DFT results

| Crystal | Space group | System | Theory | Remark | Result | experimental value |
|---|---|---|---|---|---|---|
| corundum-type V2O3 | R-3c | - | vdW-DF-cx | - | lattice constant a 4.793 Å; lattice constant c 14.242 Å | a = 4.952, c = 14.005 Å (corundum, 298 K) |
| SrMg3SiN4 | I41/a | on the r2SCAN structure | DD-RSH-CAM with spin-orbit coupling | - | calculated least direct gap 4.76 eV | - |
| AlB2-type thorium disilicide | - | - | HSE06 | - | volume 20.2 Å³/atom | volume 19.35 Å³/atom (diffraction) |
| Cd12Ge17B8O58 | P-4 | - | PBEsol | - | calculated least direct gap 2.22 eV | - |
| Cr5Ge3 | I4/mcm | - | vdW-DF-cx | - | lattice constant a 9.224 Å; lattice constant c 4.654 Å | a = 9.41, c = 4.78 Å (tetragonal) |
| orthorhombic dimolybdenum carbide | - | - | vdW-DF2 | - | volume 13.3 Å³/atom | - |
| cubic Laves phase ScCo2 | - | - | r2SCAN+rVV10 | - | volume 13.5 Å³/atom | volume 13.63 Å³/atom (diffraction) |
| hafnium indium carbide MAX phase | P63/mmc | - | rVV10 | - | formation energy -0.63 eV/atom | - |
| lithium perchlorate (LiClO4) | Pnma | structure from r2SCAN relaxation | RPA | - | formation energy -0.55 eV/atom | formation enthalpy -91 kcal/mol (298 K) |
| skutterudite rhodium triarsenide | - | - | SCAN | - | formation energy -0.53 eV/atom | - |
| copper thiophosphate (Cu3PS4) | Pmn21 | - | optB88-vdW | - | formation energy -0.32 eV/atom | - |
| CdCl2-type nickel iodide | - | structure relaxed with r2SCAN+D3 | HSE06 | on the structure from r²SCAN+D3 | electronic permittivity 5.60 | - |